Si7C (P3m1), +1.6% uniaxial strain along [11-20] / Tersoff (force field) / strain energy Es 1.770 meV/atom / σ_uniaxial (tensile > 0) 2.043 GPa
HfZr3S8 (I-42m) / GGA-PBEsol / E_form -1.40 eV atom⁻¹
KScHf2O6 (Amm2, #38) / revTPSS / harmonic average of the effective mass of holes over crystal directions 1.750 m_0
WCr3N4 (P-6m2, #187) / MACE-MPA-0 (machine-learned potential) / mean atomic volume 8.9 Å^3/atom
CoNiSi4 (C2/m, #12), -2.4% biaxial strain in the (001) plane / GFN1-xTB (tight binding) / mean atomic volume 14.1 Å^3/atom
Al3AsSb2 (Imm2, #44) / LDA (remark: without LO-TO splitting) / top zone-centre optical mode 348 1/cm
rutile VO2, +1.2% biaxial strain in the (001) plane / revTPSS / magnetization M 0.33 μB/atom
Al5GaP6 (P31m, #157), +1.6% biaxial strain in the (0001) plane / GGA-PBE / computed minimum direct band gap 1.828 eV
SnGe4SiN8 (C2/m), +2.4% biaxial strain in the (010) plane, other dimensions held / HSE06@PBE / computed minimum direct band gap 1.710 eV
NbCl5 (P21/c, #14) / optB88-vdW / mean atomic volume 27.1 Å^3/atom [experiment: volume = 26.72 Å³/atom (diffraction)]
ordered W0.75Mo0.25Se2 (Pmm2, #25), -0.75% biaxial strain in the (010) plane / PBE+D3(BJ) / harmonic average of the effective mass of holes over crystal directions 0.907 m_0 / strain energy Es 1.794 meV/atom / avg. in-plane stress (+ = tension) -1.784 GPa
C (P43212) / RPBE / E − E(diamond structure) 885.1 meV/atom
InHfN2F (P-6m2) / PET-MAD-S 1.6 (machine-learned potential) (remark: without LO-TO splitting) / top zone-centre optical mode 767 1/cm
NaCoO2 (Pmmn, #59), +1% uniaxial strain along [001] / GGA-PBE / maximum local spin moment 1.597 Bohr magnetons / strain energy Es 0.471 meV/atom / σ_uniaxial (tensile > 0) 1.573 GPa
NbMoCN (P3m1) / MACE-MPA-0 (machine-learned potential) / mean atomic volume 10.8 Å^3/atom
AgCoHfF7 (Cmcm, #63) / PBE+U / mean atomic volume 14.0 Å^3/atom
Sr2Hf7O16 (R-3), -1.5% biaxial strain in the (0001) plane / GGA-PBE / mean atomic volume 12.4 Å^3/atom
Fe2Co3Ni3 (P4mm, #99) / PET-OMat-S (machine-learned potential) / elastic stiffness coefficient c44 130.7 GPa / Hill-averaged Poisson ratio 0.285 / polycrystalline longitudinal sound velocity 5.717 km/s / transverse sound velocity vt of the polycrystalline aggregate 3.137 km/s / Debye temperature derived from elastic moduli 468.1 K
Sc2LaAlO6 (R3) / GGA-PBE / Debye temperature derived from elastic moduli 529.4 K
MoNbN2 (P4/mmm, #123) / RPBE / mean atomic volume 10.7 Å^3/atom
HfNbCN (R3m, #160), -1.5% uniaxial strain along [0001], other dimensions held / WC / computed energy band gap 0.00 eV
orthorhombic ZnSiN2, +0.8% biaxial strain in the (010) plane / MACE-MPA-0 (machine-learned potential) / strain energy Es 1.552 meV/atom / avg. in-plane stress (+ = tension) 2.906 GPa
BaBi2Te4, free-standing 2D crystal / r²SCAN / effective mass of electrons 0.14 m_0
BaCaBi (I4/mmm, #139) / GGA-PBE / mean atomic volume 39.3 Å^3/atom